Calculated properties

Ru5Si3 (Pbam) by r2SCAN → shear modulus 121.6 GPa, Young's modulus 317 GPa
tetragonal spinel Mn2TiO4 by r2SCAN+U → volume 11.7 Å³/atom; vs observed: volume = 11.64 Å³/atom (diffraction)
NaIn2PS2 (I-4m2), compare: mixture by LDA against the same mixture → energy in LDA above the mixture of its competing phases 68 meV per atom
BaWO4 (P4/nbm) by HSE06 → volume 17.0 Å³/atom
Sr2CoWO6 (P21/c) by r2SCANh → energy of formation -2.67 eV/atom
V12S7 (P-6) by PBE → energy of formation -0.67 eV/atom
RbKSrWO5 (P4/nmm) by r2SCAN → net moment 0.00 μB/atom
U2Pt2AuSi (Cmcm) by PBE → largest atomic moment 1.74 μB, magnetisation 0.43 T, size of the spin polarisation at Fermi level 53 %, lead of parallel spins over the best other order 5 meV per magnetic atom
ZrBeC (P63/mmc) by r2SCAN → net moment 0.00 μB/atom
Ac3O4(N3) (Cmmm) by r2SCANh → energy of formation -2.45 eV/atom
CeCoAl4 (Pmma) by r2SCAN → energy of formation -0.49 eV/atom
cubic perovskite AgMgF3 by r2SCAN+rVV10 → energy of formation -2.79 eV/atom
PbZr2SnO6 (R3m) by r2SCANh → energy of formation -2.69 eV/atom
Cs2NaInF6 (Fm-3m) by HSE06 → computed least direct gap 7.87 eV
HeCs2SiF6 (I4/mmm) by r2SCAN0 → energy of formation -3.12 eV/atom
Ba3Sn3O8(OH)2 (Pm) by r2SCAN+rVV10 → shear modulus 66 GPa, Young's modulus 167 GPa
Hg3Al6S11 (P1) by r2SCAN → volume 23.2 Å³/atom
HfZrReTc3 (R3m) by r2SCAN → computed band gap 0.00 eV
Zr2AgB2 (P63/mmc) by r2SCAN → volume 14.6 Å³/atom
CaTi2O4 (Cmcm) by HSE06 → computed band gap 0.00 eV
RbBiCdF6 (P-6) by r2SCAN → energy of formation -2.65 eV/atom
Gd2CI (P63/mmc) by r2SCAN → computed band gap 0.00 eV
KY2FeS5 (P3m1) by r2SCAN → density 3.38 g/cm³, cohesive energy 4.90 eV/atom
HfBeZn (P63/mmc) by r2SCAN+rVV10 → energy of formation -0.22 eV/atom